Simulation summary

PBE+U run on Lu3 O16 Sc1 V4 [C222] finished: max. atomic spin moment m_s = 0.000 μ_B
rigid-ion Morse (force field) run on O6 Sn1 Sr2 Ti1 [I4/m], (001) plane strained biaxially by +1% (remark: doubtful) finished: E_strain = 2.178 meV/atom, mean in-plane stress σ_∥ (positive = tensile) = 2.684 GPa
GW (G0W0 from PBE) run on ordered Mg0.5Zn0.5O [P3m1] finished: calculated bandgap = 3.41 eV; vs expt.: Mg0.5Zn0.5O (alloy, P63mc): band gap 4.5 eV (film)
revTPSS run on O6 Re1 W1 [P4/mmm] finished: calculated bandgap = 0.00 eV
LDA run on CsMnF3 [Pm-3m], on the lattice of CsTiF3 finished: max. atomic spin moment m_s = 4.429 μ_B; vs expt.: unstrained CsMnF3 (Pm-3m): ordered moment 4.77 μB (for Mn, 10 K, neutron powder diffraction)
PBE run on MoReS2Te2 [Imm2], +2% biaxial strain in the (010) plane finished: calculated bandgap = 0.00 eV
LDA (VWN) run on ordered Zr0.25Ti0.75N [Pm-3m], -1% axial strain in the [001] direction finished: mean density of states in a window of roughly ±0.2 eV centred on E_F = 0.412 states/eV per atom
MACE-MPA-0 (machine-learned potential) run on Ba2CoMoO6 [Fm-3m] finished: cell volume per atom = 14.0 Å³ per atom; vs expt.: volume 13.22 Å³/atom (diffraction)
PBE run on bcc Fe [Im-3m], +2.4% uniaxial strain along [001] finished: total magnetic moment per atom = 2.10 μ_B/atom; vs expt.: unstrained Fe (Im-3m): saturation moment per atom 2.221 μB (extrapolated to 0 K)
WC run on Ag1 Al1 Co2 [P-6m2] finished: total magnetic moment per atom = 0.47 μ_B/atom
revPBE run on Ni7 Si4 [P-6m2], (0001) plane strained biaxially by +3% finished: mean density of states in a window of roughly ±0.4 eV centred on E_F = 0.521 states/eV per atom
PBEsol run on Ga5InN6 [R3] finished: hole eff. mass (directional harmonic avg.) = 0.373 m_0
PBE+D3(BJ) run on Cu3 O1 S5 Zn3 [P3m1], at a pressure of 1 GPa finished: calculated bandgap = 0.00 eV
PBE run on Au1 Bi1 Cl1 Sb1 [R3m], at a pressure of 1 GPa finished: cell volume per atom = 33.3 Å³ per atom
r²SCAN run on Fe2 Rb1 S3 [Cmcm], -0.8% axial strain in the [100] direction finished: mean density of states in a window of roughly ±0.4 eV centred on E_F = 0.571 states/eV per atom, degree of spin polarisation around E_F = 45.46 %, max. atomic spin moment m_s = 2.274 μ_B
SevenNet-0 (machine-learned potential) run on C1 O8 Si2 Sn1 [P-4m2] (remark: without LO-TO splitting) finished: top zone-centre optical mode = 1175 cm^-1
PBEsol run on Bi2 Ca1 Mg2 [P-3m1], -1.5% axial strain in the [11-20] direction finished: lattice parameter a = 4.733 angstrom, cell length c = 7.616 angstrom, crystallographic density D_x = 5.752 g/cm³, nearest-neighbor distance averaged over all atoms = 2.972 angstrom, minimum first-shell distance around Bi = 2.902 angstrom, longest Bi–neighbour distance in the first coordination sphere = 3.280 angstrom; vs expt.: unstrained Bi2 Ca1 Mg2 (Al2CaSi2 type, P-3m1): density 5.8 g/cm³ (direct density measurement); unstrained Bi2 Ca1 Mg2 (CaAl2Si2 type, trigonal, P-3m1): a = 4.733, c = 7.678 Å (300 K, neutron powder diffraction)
PBEsol run on ordered Sn0.5Si0.5O2 [P2], -1.5% axial strain in the [100] direction finished: CBM effective mass = 0.47 m_0
GFN1-xTB (tight binding) run on As2 Ga3 P1 [I-4m2] finished: Hill-averaged shear modulus G_H = 31.87 GPa, VRH-averaged elastic modulus E = 81.33 GPa, C11 = 108.5 GPa, C12 = 27.84 GPa, C13 = 45.30 GPa, C33 = 90.10 GPa
SevenNet-0 (machine-learned potential) run on Hf1 O6 Sn2 Ti1 [I4mm] finished: lowest optical phonon frequency at Γ (imaginary shown as negative) = -51.42 cm^-1
r²SCAN run on cubic antiperovskite Ca3PbO finished: formation enthalpy = -1.78 eV per atom
rev-vdW-DF2 run on Mo1 S5 Se3 W3 [Pm], at a pressure of 8 GPa finished: calculated E_g (direct) = 1.081 eV
PBE run on O5 Ti1 W1 [I4mm] (remark: doubtful) finished: CBM effective mass = 0.39 m_0
PBE run on N2 Nb1 Ru2 [R3m] (remark: doubtful: the cell's symmetry or starting geometry may have kept it from a lower structure) finished: mean density of states in a window of roughly ±0.2 eV centred on E_F = 0.617 states/eV per atom
PBEsol run on Ge1 Hf1 O8 Zr2 [P-42m], at a pressure of 7.5 GPa finished: lattice parameter a = 4.988 angstrom, cell length c = 4.981 angstrom, crystallographic density D_x = 7.525 g/cm³, nearest-neighbor distance averaged over all atoms = 1.939 angstrom, mean distance between the germanium site and the 4 closest atoms = 1.782 angstrom
revPBE run on ordered GaSe0.5S0.5, nanosheet, +1% in-plane biaxial strain (remark: doubtful) finished: VBM depth below vacuum = 6.17 eV
PBEsol run on O3 Sb2, nanosheet finished: electron affinity (EA) = 2.22 eV
RPBE run on B1 ZnTe finished: mean density of states in a window of roughly ±0.2 eV centred on E_F = 0.472 states/eV per atom, average Fermi velocity = 6.468 10⁵ m/s
PBEsol run on WC-type WN (remark: without LO-TO splitting) finished: top zone-centre optical mode = 483 cm^-1
r²SCAN+D4 run on Au1 O3 S1 [P2_1/m] (remark: doubtful) finished: hole eff. mass (directional harmonic avg.) = 1.701 m_0
WC run on In2 N5 Sc2 Y1 [R3m] finished: CBM effective mass = 0.53 m_0
LDA run on Ge2 Ir1 Ti1 [Pmn2_1] finished: mean density of states in a window of roughly ±0.2 eV centred on E_F = 0.609 states/eV per atom